Q: What does DFT (r2SCAN) give for the La-Cu-Ga-Al compound La2CuGa4Al3 (P-4m2)?
A: The unit-cell parameter a is 4.339 angstrom and the c-axis lattice parameter is 10.58 angstrom.

Experiment gives undoped YNbO4 (C2/c) a band gap of 4.4 eV (transmittance).
Task: estimate the hybrid DFT (HSE06) result for niobium-site tellurium (Te_{Nb}) in T-YNbO4 (25% Te doping) (remark: doubtful: a reported test of magnetic order or of stability may not show what is said of it).
Answer: calculated largest gap near EF 2.256 eV and calculated electronic gap between occupied and empty levels 1.400 eV